MgAs2 [I4122] | HSE | lattice constant a: 7.924 Å | lattice constant c: 4.592 Å | density: 4.012 g/cm³ | mean distance to the nearest neighbour: 2.520 Å | mean distance from As to its 4 nearest neighbours: 2.556 Å
LaNiSnSi [Cmcm] | r²SCAN | lattice constant a: 4.305 Å | lattice constant b: 17.77 Å | lattice constant c: 4.348 Å | density: 6.879 g/cm³ | mean distance to the nearest neighbour: 2.612 Å | mean distance from Si to its 4 nearest neighbours: 2.378 Å
Ti3InN [Pm-3m] | r²SCAN | lattice constant a: 4.188 Å | density: 6.159 g/cm³ | mean distance to the nearest neighbour: 2.267 Å | mean distance from In to its 12 nearest neighbours: 2.961 Å [experiment: a = 4.19 Å (powder), density = 6.15 g/cm³ (cubic, X-ray density)]
Ti3Si [Pmmn] | r²SCAN | lattice constant a: 4.478 Å | lattice constant b: 5.400 Å | lattice constant c: 5.117 Å | density: 4.609 g/cm³ | mean distance to the nearest neighbour: 2.682 Å | mean distance from Ti to its 12 nearest neighbours: 2.811 Å
Ti2GaZn3 [R-3m] | r²SCAN | lattice constant a: 4.969 Å | lattice constant c: 12.54 Å | density: 6.720 g/cm³ | mean distance to the nearest neighbour: 2.635 Å | mean distance from Ga to its 6 nearest neighbours: 2.534 Å
SrCaAg [Cmcm] | r²SCAN | lattice constant a: 3.877 Å | lattice constant b: 18.17 Å | lattice constant c: 5.834 Å | density: 3.807 g/cm³ | mean distance to the nearest neighbour: 3.187 Å | mean distance from Sr to its 14 nearest neighbours: 3.770 Å
Ti2Mo2S5Se3 [Cm] | r2SCAN+D3(BJ) | lattice constant a: 24.42 Å | lattice constant b: 3.276 Å | lattice constant c: 5.760 Å | density: 4.946 g/cm³ | mean distance to the nearest neighbour: 2.433 Å | β of the conventional cell: 93.78 °
Ti4MoCo3 [P4/mmm] | GGA-PBEsol | lattice constant a: 3.014 Å | lattice constant c: 11.70 Å | density: 7.255 g/cm³ | mean distance to the nearest neighbour: 2.566 Å | mean distance from Ti to its 14 nearest neighbours: 2.756 Å
Ta4FeCo [I422] | r²SCAN | lattice constant a: 6.047 Å | lattice constant c: 5.056 Å | density: 15.06 g/cm³ | mean distance to the nearest neighbour: 2.571 Å | mean distance from Ta to its 15 nearest neighbours: 2.977 Å
Zr2FeZn [P4/mmm] | r²SCAN | lattice constant a: 3.279 Å | lattice constant c: 6.545 Å | density: 7.163 g/cm³ | mean distance to the nearest neighbour: 2.812 Å | mean distance from Fe to its 8 nearest neighbours: 2.784 Å
InAu3Sb [Pmmn] | r²SCAN | lattice constant a: 3.930 Å | lattice constant b: 5.638 Å | lattice constant c: 9.676 Å | density: 12.82 g/cm³ | mean distance to the nearest neighbour: 2.808 Å | mean distance from Au to its 9 nearest neighbours: 2.931 Å
Mn2FeGe3 [Cmmm] | GGA-PBEsol | lattice constant a: 5.014 Å | lattice constant b: 8.536 Å | lattice constant c: 4.001 Å | density: 7.440 g/cm³ | mean distance to the nearest neighbour: 2.463 Å | mean distance from Ge to its 6 nearest neighbours: 2.470 Å